Computed values

With rev-vdW-DF2, we obtain for AuBNCl [P3m1] an enthalpy of formation of 0.63 eV atom⁻¹.
Experiment gives ScN (Fm-3m) a volume of 10.94 Å³/atom (diffraction). With LAK, we obtain for layered hexagonal ScN a mean atomic volume of 13.8 Å3/atom.
With r2SCAN, we obtain for Mg₂TiSiO₆ [R3] (biaxial ε∥ = +1.6%, (101̄0) plane) a lattice constant c of 13.77 Å, a crystallographic density Dx of 3.792 g cm⁻³, a nearest-neighbor distance averaged over all atoms of 1.861 Å, a shortest Mg–X distance (X in the first shell) of 2.024 Å, a maximum first-shell Mg–neighbour separation r_max of 2.207 Å and a strain along the (101̄0) plane normal of -0.976 %.
With LDA, we obtain for GaInAsN [P3m1] a density of states within about 0.2 eV of the Fermi energy of 0.340 states/eV per atom and an avg. Fermi velocity vF of 4.636 10⁵ m/s.
Calculations on NbAs [I4₁md] with CHGNet 0.3.0 (machine-learned potential) yield a lowest zone-center optical phonon frequency (negative if imaginary) of 83.61 cm⁻¹.
Calculations on SnSiGe₂ [P4̄m2] with SCAN (remark: doubtful: it includes the strain energy of another functional's geometry) yield an enthalpy of formation of 0.09 eV atom⁻¹.
Calculations on Mn2Tl3V3O14 [P31m] with r2SCAN yield a theoretical band gap on the k-point mesh, which may exceed the true gap (0 if below 0.1 eV) of 1.08 eV.
Calculations on HfTaAl₂ [P3m1] with PBE yield a crystallographic density Dx of 9.292 g cm⁻³, a nearest-neighbor distance averaged over all atoms of 2.869 Å, an a of 3.004 Å, a lattice constant c of 28.36 Å and a ⟨d⟩ from the Hf site to its 12 NNs of 3.054 Å.